crystal & symmetry & system & theory & remark & result & experiment \\
\hline
4H-Ge(0001) surface & P6₃/mmc, no. 194 & 6.6 Å slab, dangling bonds saturated with H & GGA-PBE & - & electron affinity (EA) 3.70 eV & - \\
TiMoN2 & P-3m1 & (10-10) surface, 9.8 Å film & BLYP & doubtful: it includes the strain energy of another functional's geometry & E_surf 1.43 J/m² & - \\
chalcopyrite CdGeAs₂(110) surface & - & d_slab = 4.2 Å & GGA-PBEsol & - & E_surf 0.49 J/m² & - \\
tetragonal CaZrPt₆ & P4/mmm, no. 123 & point defect Ta_Zr, 1 of 4 replaced & GGA-PBE & doubtful & substitution energy 1.04 eV & - \\
tetragonal YSiGeTaO₈ & I4̄, no. 82 & - & r²SCAN & doubtful: it includes the strain energy of another functional's geometry & formation energy from the elements -2.88 eV/atom & - \\
wurtzite AlP & P6₃mc, no. 186 & neutral point defect P_Al, calculated in a cell of 36 atoms & r²SCAN & - & mean radial displacement of the defect's first coordination shell (positive outward) 0.030 Å; max. displacement of host atoms 0.056 Å & - \\
chalcopyrite ZnGeP2 & I-42d & (110) surface, 3.9 Å film & HSE03 & - & electron affinity (EA) 4.24 eV & ZnGeP2 (I-42d): electron affinity = 3.5 eV \\
beta-PtI2 & P21/c & - & GGA-PBE & - & calculated smallest direct gap 1.008 eV & - \\
tetragonal ordered Ca₂Si₀.₅Ge₀.₅(101) surface & P4/mmm, no. 123 & d_slab = 4.1 Å & GGA-PBEsol & - & E_surf 0.53 J/m² & - \\
SnGeSe2 & Pmc21 & sheet, 3 layers & rev-vdW-DF2 & doubtful & electron affinity (EA) 4.47 eV & - \\
trigonal Ta₃Pb₃Se₄S₂ & P321, no. 150 & - & LDA & - & formation energy from the elements -0.81 eV/atom & - \\
trigonal TiAsI & P3m1, no. 156 & - & HSEsol & - & calculated band gap Eg 1.34 eV & - \\
monoclinic Y₃LuO₆ & Cm, no. 8 & - & GGA-PBEsol & - & static dielectric constant 20.0 & - \\
ferrite (Fe) & - & (110) surface plane, d_slab = 8.0 Å & GGA-PBE & doubtful & spin polarisation near the Fermi level -19.59 % & - \\
orthorhombic ordered ZnS₀.₆Se₀.₂Te₀.₂(100) surface & Imm2, no. 44 & d_slab = 7.9 Å & LAK & doubtful: it includes the strain energy of another functional's geometry & E_surf 0.43 J/m² & - \\
SnSSe & Cm & sheet, 1 layer & PBE+rVV10L & - & calculated smallest direct gap 0.931 eV & - \\
trigonal LaYO₃(112̄0) surface & P3m1, no. 156 & d_slab = 9.5 Å & GGA-PBE & - & E_surf 1.04 J/m² & - \\
orthorhombic Li₄TeSeO₈ & Amm2, no. 38 & - & GGA-PBEsol & - & formation energy from the elements -1.47 eV/atom & - \\
CsKTl2O2 & P-1 & - & MACE-MPA-0 (machine-learned potential) & - & aggregate shear-wave velocity VS 1.215 km s⁻¹; Debye temperature from elastic wave velocities 134.1 K & - \\
hexagonal YTe(112̄0) surface & P6₃/mmc, no. 194 & d_slab = 6.4 Å & MACE-MPA-0 (machine-learned potential) & - & E_surf 0.67 J/m² & - \\
hexagonal ordered NiSe₀.₅S₀.₅(112̄0) surface & P6̄m2, no. 187 & d_slab = 7.1 Å & RPBE & - & work function φ 4.63 eV & - \\
monoclinic GaSc₅N₆ & Pm, no. 6 & neutral point defect Gaᵢ, relative to the pure elements, supercell of 24 atoms & GGA-PBEsol & - & E_form 4.12 eV & - \\
trigonal ordered Sc₀.₅In₀.₅N(112̄0) surface & P3m1, no. 156 & d_slab = 7.1 Å & GGA-PBE & - & ionization potential (IP) 4.60 eV & - \\
cubic ordered InAs₀.₂₅P₀.₇₅ & P4̄3m, no. 215 & - & PBE0 & - & calculated widest gap in the density of states around EF 1.513 eV; calculated HOMO-LUMO gap 1.513 eV & - \\
monoclinic MgPb₃I₈ & P2/m, no. 10 & neutral point defect Hᵢ, calculated in a cell of 24 atoms & PBE+D3(BJ) & - & max. displacement of host atoms 0.154 Å & - \\
tetragonal K₂MgCl₄ & I4/mmm, no. 139 & - & GGA-PBEsol & - & unit-cell edge length a 4.917 Å; c 15.46 Å; D_calc 2.171 g/cm^3; average nearest-neighbour interatomic distance 2.637 Å; minimum distance between any two atoms 2.459 Å & a = 4.94 Å (single crystal, single-crystal X-ray diffraction) \\
CoPtAl2 & P4/mmm & Pd substituting for Pt, 12.5% Pd & GGA-PBE & - & unit-cell edge length a 2.992 Å; c 5.905 Å; avg. dopant–NN distance (14 neighbors) 2.792 Å; volumetric strain based on volume per atom -0.154 % & - \\
alpha-BeCl₂ & - & point defect Se_Cl, 25% Se doping & r²SCAN & - & M_tot per cell 1 Bohr magnetons; maximum site-projected spin moment 0.382 Bohr magnetons & - \\
Se3S & P31 & I substituting for S, 1 in 9 & GGA-PBEsol & - & unit-cell edge length a 8.271 Å; c 4.960 Å; avg. dopant–NN distance (2 neighbors) 2.878 Å; volumetric strain based on volume per atom 3.172 % & - \\
hexagonal Na₆PBi & P6̄m2, no. 187 & - & mBJ & - & calculated widest gap in the density of states around EF 1.061 eV; calculated HOMO-LUMO gap 1.061 eV & - \\
ilmenite NiTiO₃(0001) surface & - & d_slab = 18.1 Å & GGA-PBEsol & - & maximum site-projected spin moment 1.466 Bohr magnetons & - \\
cubic Zr₄Co₇Si₆ & Im3̄m, no. 229 & - & r²SCAN & - & DOS near EF (about ±0.4 eV) 0.343 states/eV per atom & - \\